Computed values

[r2SCAN with independent particles and r2SCANh's gap, at long wavelengths] IrIn19Bi12O48 (R-3, No. 148), gap: own, wavelength: 589, thickness: 500: n(0) (IPA) = 2.21, Δn(ω→0) in the IPA = 0.006
[r2SCAN] RhScGe (P-62m, No. 189): modulus of rigidity (G) = 52 GPa, Young's modulus = 138 GPa
[r2SCAN] KY2C4N7 (P2_1/m, No. 11): formation energy from the elements = -0.8 eV atom⁻¹
[HSE06] AlBeMgF7 (P2_1/c, No. 14): calculated energy band gap = 9.4 eV
[r2SCAN] Ni2Ca3 (R-3, No. 148): formation energy from the elements = 0.0 eV atom⁻¹
[r2SCAN] Al8Ba3RaO16 (P-31m, No. 162): density = 4.48 g cm⁻³, E_hull (compound itself excluded from the hull) = 12 meV atom⁻¹, cohesion energy = 6.23 eV atom⁻¹
[r2SCAN+rVV10] GaPt2CsSe6 (P2/m, No. 10): density = 6.08 g cm⁻³, E_hull (compound itself excluded from the hull) = 71 meV atom⁻¹, cohesion energy = 3.89 eV atom⁻¹
[r2SCAN] AlAg3F6 (C2/m, No. 12): bulk elastic modulus = 71 GPa
[HSE06] Si2O3Cl2 (C2, No. 5): calculated lowest direct bandgap = 7.31 eV
[r2SCAN] Mn4SiB4 (Immm, No. 71): bulk elastic modulus = 219 GPa
[r2SCAN+rVV10] InMg2LiTe4 (I-42m, No. 121): cell volume per atom = 33 A^3/atom
[r2SCAN+U] WBO4 (I4_1/amd, No. 141): formation energy from the elements = -2.3 eV atom⁻¹
[the study of adsorption in HSE06 (starting from r2SCAN's structures)] (1 0 0)-oriented AlScO3 surface (C2/m, No. 12): adsorption energy E_ads of NH3 calculated with the HSE06 hybrid functional = -0.64 eV
[r2SCAN+U] AlBe3CuO5 (P6_3mc, No. 186): formation energy from the elements = -2.8 eV atom⁻¹
[r2SCAN] Ba3CoC3N3 (P6_3/m, No. 176): density = 4.43 g cm⁻³, E_hull (compound itself excluded from the hull) = -135 meV atom⁻¹, cohesion energy = 5.54 eV atom⁻¹
[r2SCAN] Y5Pt2In4 (Pbam), (120) surface: surface energy γ = 1.2 J/m^2
[r2SCAN] Sn2NaF9 (P-3c1, No. 165): cell volume per atom = 14 A^3/atom
[HSE06] V3B2O6 (P-31c, No. 163): magnetic moment per atom = 0.0 Bohr magnetons per atom
[r2SCANh] MgHf22MoO24N16 (Pmm2): magnetic moment per atom = 0.0 Bohr magnetons per atom
[r2SCAN] YSc5ZrC4Sb2HF (R3m, No. 160): modulus of rigidity (G) = 73 GPa, Young's modulus = 182 GPa
[r2SCAN] (0 0 1)-oriented PtNi2Ta surface (I4/mmm, No. 139), nonmagnetic calculation: surface energy γ = 2.6 J/m^2
[HSE06] V2Ca3O8 (Fddd, No. 70): calculated energy band gap = 4.9 eV [lab value: V2Ca3O8 (R3c): band gap = 3.55 eV (powder, UV-vis diffuse reflectance)]
[r2SCAN+rVV10] (2 1 0)-oriented Zn4GeTe5 surface (I-4, No. 82): surface energy γ = 0.3 J/m^2
[r2SCAN+rVV10] Ga5SbAs4 (P21), (20-1) surface: surface energy γ = 0.7 J/m^2